Calculated properties

| Crystal | Symmetry | System | Theory | Remark | Result | experiment |
|---|---|---|---|---|---|---|
| tetragonal BaGa3Ge | I4mm, no. 107 | - | PET-MAD-S 1.6 (machine-learned potential) | - | Voigt–Reuss–Hill shear modulus 22.43 GPa; aggregate Young's modulus Y (VRH) 58.44 GPa; second-order elastic constant C11 65.64 GPa; second-order elastic constant C12 50.55 GPa; second-order elastic constant C13 34.23 GPa; second-order elastic constant C33 75.61 GPa | - |
| tetragonal YCoFeGe2 | I-4m2, no. 119 | - | r2SCAN meta-GGA | - | ΔEf -0.46 eV/atom | - |
| L10 NiFe | P4/mmm, no. 123 | - | DFT (PBEsol) | - | average volume per atom 10.8 Å³/atom | volume 11.49 Å³/atom (diffraction) |
| In3Ga3P4As2 | C222 | 1 + 1 superlattice | DFT (PBEsol) | - | electron effective mass 0.05 m_0 | - |
| orthorhombic Ta4ReWMnCr | Pmm2, no. 25 | superlattice with a 1 + 1 repeat | TM | doubtful: it includes the strain energy of another functional's geometry | ΔEf -0.19 eV/atom | - |
| beta-MoB2 | R-3m | - | DFT (PBEsol) | - | ΔEf -0.49 eV/atom | MoB2 (hexagonal, P6/mmm): formation enthalpy -96.2 kJ/mol (298 K) |
| tetragonal SrInBi2 | P4/mmm, no. 123 | - | r2SCAN meta-GGA | - | ΔEf -0.49 eV/atom | - |
| monoclinic ordered BaZn0.5Hg0.5O2 | P21/m, no. 11 | superlattice with a 2 + 2 repeat | DFT (PBEsol) | - | average volume per atom 22.5 Å³/atom | - |
| orthorhombic Pt10InPb | Pmmm, no. 47 | - | r2SCAN meta-GGA | - | average volume per atom 16.2 Å³/atom | - |
| orthorhombic Fe2CoNi2Ir7 | Cmmm, no. 65 | superlattice with a 1 + 1 repeat | MACE-MPA-0 (machine-learned potential) | - | θD from the mean sound velocity 411.5 K | - |
| CuAl2-type Ta2Ni | - | - | PET-OMat-S (machine-learned potential) | - | average volume per atom 15.6 Å³/atom | volume 15.69 Å³/atom (diffraction) |
| cubic NiAl2 | Fm-3m, no. 225 | - | r2SCAN meta-GGA | - | Poisson's ratio νH in the Hill approximation 0.294; polycrystalline longitudinal sound velocity 6.921 km/s; transverse sound velocity vt of the polycrystalline aggregate 3.739 km/s; θD from the mean sound velocity 505.0 K | - |